Calculated properties

1. orthorhombic HfGe [Pnma, orthorhombic]: optB88-vdW calculated band gap Eg 0.0 eV; vs experiment: band gap 0 eV (metallic, no gap)
2. rhombohedral Sc2TaNbN4 [R3m, rhombohedral], SL with (m, n) = (1, 1): WC (remark: doubtful: it includes the strain energy of another functional's geometry) ΔEf -2.0 eV per atom
3. tetragonal MoIr2Ga [P4/mmm, tetragonal]: r2SCAN V/N 14 A^3/atom
4. monoclinic Sr2CaMgCd2Sb2As2 [Cm, monoclinic]: MACE-MPA-0 (machine-learned potential) ΔEf -0.8 eV per atom
5. orthorhombic Co3Ni3Pt2 [Pmmm, orthorhombic], SL with (m, n) = (1, 1): PBEsol average distance from Ni to its 12 nearest neighbors 2.549 Å
6. TaAuCoCd [I-4m2]: r2SCAN electronic density of states near the Fermi level (within about 0.4 eV) 0.396 states/eV per atom, spin polarisation in the vicinity of the Fermi level -19.13 %, largest local spin magnetic moment μ_spin 1.553 μ_B
7. rhombohedral Cu3Ni3C2 [R32, rhombohedral], SL with (m, n) = (1, 1): PET-OMat-S (machine-learned potential) Debye temperature from elastic wave velocities 418.7 K
8. tetragonal Be8CoIrAl2 [P-4m2, tetragonal], SL with (m, n) = (1, 1): PBEsol+DMFT largest persistent d-electron local moment in the paramagnet 0.033 μ_B, max. d-shell μ_inst 1.295 μ_B
9. tetragonal ordered AlSb0.5As0.5 [P-42_1m, tetragonal], SL with (m, n) = (2, 2): HSE06 ρ 3.823 g cm⁻³, avg. NN distance rNN 2.505 Å, unit-cell edge length a 7.192 Å, unit cell dimension c 8.417 Å, average distance from As to its 4 nearest neighbors 2.479 Å, average distance from Sb to its 4 nearest neighbors 2.657 Å
10. Ni2BC [Amm2], 3 + 3 superlattice: r2SCAN electronic density of states near the Fermi level (within about 0.4 eV) 0.443 states/eV per atom
11. monoclinic La2Pt2CuAuZn4 [P2_1/m, monoclinic], SL with (m, n) = (2, 2): r2SCAN ΔEf -0.7 eV per atom
12. γ-TiAl [P4/mmm]: HSE06 V/N 16 A^3/atom
13. tetragonal La2Lu2Ge2O [I4/mmm, tetragonal]: r2SCAN V/N 23 A^3/atom
14. rhombohedral ordered Ta0.5Nb0.5S2 [R3m, rhombohedral], SL with (m, n) = (1, 1): rVV10 V/N 20 A^3/atom
15. monoclinic Fe3CoPdPt [P2/m, monoclinic], SL with (m, n) = (1, 1): r2SCAN magnetic moment 1.9 μB per atom
16. rhombohedral V3Cr3Sn2 [R-3, rhombohedral], SL with (m, n) = (2, 2): PBEsol V/N 14 A^3/atom